Simulation summary

| Compound | Symmetry | Case | measured | Functional | Remark | Result |
|---|---|---|---|---|---|---|
| Zn2TaN3 (zinc tantalum nitride) | Cmc2_1 | - | Zn2TaN3 (alloy, P63mc): band gap 2.4 eV (film, UV-Vis absorption) | HSE06 hybrid DFT | - | calculated band-gap energy 3.52 eV |
| Hf-Ru-Cu compound Hf4RuCu | F-43m | - | - | r2SCAN meta-GGA | - | shear modulus μ 46 GPa; elastic modulus (E) 126 GPa |
| ZnV3O7 | Pnma | - | - | r²SCAN+U | - | E_f -2.29 eV/atom |
| palmierite-type Ba3Nb2O8(10-11) surface | - | - | - | r2SCAN meta-GGA | - | surface energy γ 0.61 J m⁻² |
| hcp gadolinium metal | P6_3/mmc | - | volume 33.10 Å³/atom (diffraction) | r²SCAN+rVV10 | - | volume per atom 33.2 Å3/atom |
| double perovskite La2MgPtO6 | - | neutral vacancy on the O sublattice | - | r2SCAN meta-GGA | - | vacancy-induced change in total magnetic moment 0.00 μB |
| ZrRh3Ge2 | Pmc21 | - | - | r2SCAN meta-GGA | - | bulk modulus B 183 GPa |
| Hf-Zr-Ir compound HfZrIr | Pnma | (010) facet | - | r2SCAN meta-GGA | - | electron work function 3.99 eV |
| Y2HfN (yttrium hafnium nitride) | Immm | - | - | r2SCAN meta-GGA | - | D_calc 6.95 g/cm^3; energy relative to competing phases 87 meV/atom; cohesive energy of the solid 5.77 eV/atom; total density of states (TDOS) at E_F 0.61 per eV per atom |
| vanthoffite-type Na6Fe(SO4)4 | - | - | - | r²SCAN+rVV10, with faces that a learned potential relaxed and DFT didn't | - | formation energy of a 5 nm nanoparticle from MLIP-relaxed slabs (no DFT relaxation) -1.857 eV/atom |
| La-Mg-Ga compound La2MgGa6 | P-3m1 | - | - | r2SCAN meta-GGA | - | magnetic moment per atom 0.00 μB per atom |
| lutecium (Lu) | P6_3/mmc | - | bulk modulus 47.4 GPa (298 K) | r²SCAN+rVV10 | - | bulk modulus B 49 GPa |
| ScRh2Si (scandium rhodium silicide) | Cmcm | - | - | r2SCAN meta-GGA | - | shear modulus μ 77 GPa; elastic modulus (E) 203 GPa |
| CaO3 | Aea2 | (111) surface | - | r2SCAN meta-GGA | may be polar | surface energy γ 0.97 J m⁻² |
| ScTi2N3 (scandium titanium nitride) | Immm | (010) facet | - | RPBE | - | oxygen adsorption energy calculated with the RPBE functional -0.355 eV |
| Ta-Nb-Re compound Ta2NbRe | Fm-3m | (210) facet | - | r2SCAN meta-GGA | - | surface energy γ 3.14 J m⁻² |
| La16TcO16Se3S8 | Cm | - | - | HSE06 hybrid DFT | - | calculated band-gap energy 1.95 eV |
| pyrochlore Sc2Si2O7 | Fd-3m | - | - | the study of doping limits (r²SCAN, against HSE06's band edges) | - | n-type pinning energy below the CBM 1.05 eV; p-type Fermi-level pinning energy above the valence-band maximum 1.21 eV; minimum of the electron and hole doping limits 1.05 eV |
| YGa15Al16As32 (yttrium gallium aluminum arsenide) | I-42m | - | - | r²SCANh | - | calculated band-gap energy (incl. SOC) 1.84 eV; D_calc 4.47 g/cm^3; energy relative to competing phases 38 meV/atom |
| Pb3GeO5 | P21 | - | - | DD-r²SCANH with spin-orbit coupling | - | energy by which the lowest direct gap exceeds the band gap with the DD-r2SCANH functional 0.05 eV |
| TlNdTe4 | P4/nbm | (001) surface | - | r²SCAN+rVV10 | may be polar | surface energy γ 0.45 J m⁻² |
| BiMgO3 (bismuth magnesium oxide) | R3 | - | - | HSE06 hybrid DFT | - | calculated smallest valence-to-conduction band separation at the same k-point 2.61 eV |
| Zr-Rh-Cd compound ZrRh2Cd | Fm-3m | (110) facet | - | r2SCAN meta-GGA | - | electron work function 4.28 eV |
| rock-salt hafnium mononitride | - | - | shear modulus 174 GPa (rock salt), Young's modulus 411 GPa (rock salt) | r²SCAN+rVV10 | - | shear modulus μ 169 GPa; elastic modulus (E) 425 GPa |